Computed values

According to MACE-MPA-0 (machine-learned potential), Fe2CoPt3Ni2 (Pmmm) has a Hill-averaged shear modulus G_H of 99.59 GPa, a Hill-averaged Young's modulus of 259.7 GPa, an isotropic Poisson ratio (VRH) of 0.304, a v_L (polycrystal) of 5.076 km/s, a S-wave velocity of the polycrystalline material of 2.695 km/s and a Debye temperature from elastic constants of 379.2 K. According to DFT (r2SCAN), tetragonal intermetallic V3PdCu3Mg (P4mm) (biaxially strained by +2.4% in the (001) plane) (remark: doubtful: the average over energy may be far from the value at the Fermi level itself, and can even change the other way) has an average DOS within approximately ±0.2 eV of the Fermi level of 0.544 states/eV per atom. According to DFT-PBEsol, CrB-type CaSi (Cmcm) (ε_[010] = -2%, uniaxial) has an average DOS within approximately ±0.2 eV of the Fermi level of 0.437 states/eV per atom, an avg. Fermi velocity v_F of 3.562 10⁵ m/s, a total energy per atom referenced to zero strain of 2.588 meV/atom and a uniaxial stress (+ tensile, − compressive) of -2.020 GPa. At the DFT (r2SCAN) level, monoclinic Ge3SiO8 (P2) (biaxially strained by +0.5% in the (001) plane) shows an a of 4.275 angstrom, a b-axis lattice constant of 5.289 angstrom, a unit-cell edge length c of 4.691 angstrom, a D_calc of 5.856 g/cm^3, a mean NN distance of 1.823 angstrom and a d_min(Ge–first shell) of 1.848 angstrom. According to DFT-PBE, orthorhombic Co7Zn5BC2 (Pmma) has a largest atomic spin magnetic moment of 0.330 μB. At the DFT (r2SCAN) level, rhombohedral PbTi2NbO6 (lead titanium niobium oxide) (R32) shows a magnetic moment per atom of 0.10 μB per atom. According to BLYP, rhombohedral Al4NP3 (R3m) has a hole effective mass (harmonic mean over directions) of 0.380 m_e. According to PET-OMat-S (machine-learned potential), cubic RbPbCl3 (rubidium lead chloride) (Pm-3m) (pressurized to 2 GPa) (remark: without LO-TO splitting) has a highest Γ-point phonon frequency of 169 cm^-1. According to PBE+D3, monoclinic BiSbSeTe2 (P2/m) has a heat of formation of -0.27 eV per atom. According to GW (G0W0@PBE), trigonal YInAlN3 (yttrium indium aluminum nitride) (P3m1) (biaxially strained by -1% in the (0001) plane) has a calculated E_gap of 2.27 eV. At the DFT-PBE level, rhombohedral GaNbCGe (R3m) shows a heat of formation of 0.26 eV per atom. At the DFT (LDA) level, trigonal TaMoS2Se2 (P3m1) (biaxially strained by -4.5% in the (0001) plane) shows a calculated E_gap of 0.00 eV. At the DFT-PBE level, GdScO3 (Pnma) (-1.5% uniaxial strain along [100]) (remark: doubtful) shows an effective mass of electrons of 4.27 m_e. According to DFT (LDA), cubic intermetallic MnAg (Pm-3m) (remark: not the ground state) has a magnetic moment per atom of 1.93 μB per atom. According to DFT-PBEsol, rhombohedral intermetallic RhPt (R-3m) (under +3.6% shear between [1-100] and [11-20]) (remark: without LO-TO splitting) has a highest Γ-point phonon frequency of 232 cm^-1. At the SevenNet-l3i5 (machine-learned potential) level, Pb3Ge5 (P3m1) (remark: doubtful: it relaxed to a cell whose proportions differ from the given one's by over 8%) shows a B_0 of 48 GPa. According to r2SCAN+rVV10, HgSe (P3221) (remark: without LO-TO splitting) has a highest Γ-point phonon frequency of 221 cm^-1. In experiments on HgSe (F-43m), the highest zone-centre phonon is 132 cm⁻¹ (far-infrared reflectivity). According to WC, RbLaMn4As4 (C2/m) (+6.75% shear strain between [010] and [001]) (remark: doubtful) has an average DOS within approximately ±0.2 eV of the Fermi level of 0.280 states/eV per atom. According to DFT-PBEsol, In2Ge2O7 (Fd-3m) (at 4 GPa) has a static relative permittivity of 18.2. According to DFT-PBE, rhombohedral Cd2Zn3S4Se (R3m) (biaxially strained by -1.2% in the (0001) plane) has a calculated minimum direct band gap of 0.630 eV. At the SevenNet-0 (machine-learned potential) level, rhombohedral Pb2NI (R-3m) shows a B_0 of 48 GPa. According to GW (G0W0@PBE), 3C-SiC (F-43m) (+2.4% uniaxial strain along [110]) has a calculated E_gap of 1.97 eV. When unstrained SiC (F-43m) is measured, the band gap is 2.3 eV. According to DFT-PBEsol, cubic intermetallic Ni7Ru (Im-3m) has an average DOS within approximately ±0.2 eV of the Fermi level of 1.735 states/eV per atom, a spin polarisation of the electronic states near the Fermi level of -25.46 % and a largest atomic spin magnetic moment of 0.807 μB. According to DFT-PBEsol, rhombohedral AgAsSe2 (R-3m) (pressurized to 1.5 GPa) has a V/N of 20.2 A^3/atom. When AgAsSe2 (R-3m) at ambient pressure is measured, the volume is 22.54 Å³/atom (diffraction).